Calculated properties

DFT-HSE06 predicts that langasite-type calcium tantalum gallium silicate (remark: of the electrons alone, at long wavelengths) has a refractive index of 1.77 and a birefringence of 0.0575.
As measured, YAlO3 (Pnma) has a refractive index of 1.938 (at 589 nm) and a size of the birefringence of 0.017 (single crystal, at 589 nm). DFT-r2SCAN gives YAlO3 (Pnma) (remark: of the electrons alone, at long wavelengths) a refractive index of 1.96 and a birefringence of 0.0317.
When GaN (P63mc) is measured, the refractive index is 2.35 (wurtzite, at 1000 nm). DFT-r2SCAN gives wurtzite gallium mononitride (lattice parameters and atomic positions from r2SCAN+rVV10) (remark: of the electrons alone, at long wavelengths) a refractive index of 2.32 and a birefringence of 0.0347.
As measured, RbI (Fm-3m) has a refractive index of 1.647 (single crystal, at 589 nm, 298 K). r2SCAN+rVV10 with independent particles and HSE06's gap, at 589 nm predicts that rocksalt rubidium iodide (Fm$\bar{3}$m) (lattice parameters and atomic positions from r2SCAN+rVV10) has a refractive index of 1.73 and a birefringence of 0.000.
Measurements on DyFeO3 (Pnma) find a size of the birefringence of 0.034 (orthorhombic perovskite, at 633 nm). PBE+U gives orthorhombic dysprosium ferrite (Pnma) (remark: of the electrons alone, at long wavelengths) a refractive index of 2.51 and a birefringence of 0.0783.
Experiment gives LiBaF3 (Pm-3m) a refractive index of 1.544 (powder, at 589 nm, grain immersion). RPBE gives LiBaF3 (Pm-3m) (remark: of the electrons alone, at long wavelengths) a refractive index of 1.58 and a birefringence of 0.000.
When KIO4 (I41/a) is measured, the refractive index is 1.6205 (tetragonal, at 589 nm). DFT-PBE predicts that scheelite-type potassium metaperiodate (remark: of the electrons alone, at long wavelengths) has a refractive index of 1.63 and a birefringence of 0.0336.
r2SCAN+rVV10 gives orthorhombic indium monobromide (Cmcm) (remark: of the electrons alone, at long wavelengths) a refractive index of 2.74 and a birefringence of 0.366.
When ZnSe (F-43m) is measured, the refractive index is 2.4 (infrared). revPBE+D3 gives zincblende zinc monoselenide (F$\bar{4}$3m) (remark: of the electrons alone, at long wavelengths) a refractive index of 2.65 and a birefringence of 0.000.
In experiments on KF (Fm-3m), the refractive index is 1.362 (at 589 nm). DFT-HSE06 gives B1 potassium fluoride (single point on the r2SCAN geometry) (remark: on the structure from r²SCAN, of the electrons alone, at long wavelengths) a refractive index of 1.37 and a birefringence of 0.000.
RPBE gives monoclinic bismuth molybdenum oxide (Bi$_2$MoO$_6$) (P2$_1$/c) (remark: it relaxed far from the starting structure; of the electrons alone, at long wavelengths) a refractive index of 2.04 and a birefringence of 0.0385.
In experiments on LiIO3 (P63), the refractive index is 1.86 (single crystal) and the size of the birefringence is 0.1406 (α, single crystal, at 1060 nm). HSEsol gives hexagonal lithium iodate (P6$_3$) (remark: of the electrons alone, at long wavelengths) a refractive index of 1.85 and a birefringence of 0.127.
DFT-HSE06 gives orthorhombic barium iron fluoride (BaFeF$_4$) (Cmc2$_1$) (at the r2SCAN-D3 optimized geometry) (remark: on the structure from r²SCAN+D3, of the electrons alone, at long wavelengths) a refractive index of 1.54 and a birefringence of 0.0368.
DFT-PBEsol gives defect stannite In$_2$HgTe$_4$ (remark: of the electrons alone, at long wavelengths) a refractive index of 3.55 and a birefringence of 0.0904.
In the lab, CaWO4 (I41/a) shows a refractive index of 1.918 (scheelite, at 589 nm) and a size of the birefringence of 0.017 (scheelite, single crystal, natural gem mineral). revPBE+D3 gives tetragonal calcium wolframate (I4$_1$/a) (remark: of the electrons alone, at long wavelengths) a refractive index of 1.94 and a birefringence of 0.0151.
In experiments on AgBr (Fm-3m), the refractive index is 2.253 (at 589.3 nm). DFT-HSE06 predicts that rocksalt silver monobromide (single point on the r2SCAN geometry) (remark: on the structure from r²SCAN, of the electrons alone, at long wavelengths) has a refractive index of 2.21 and a birefringence of 0.000.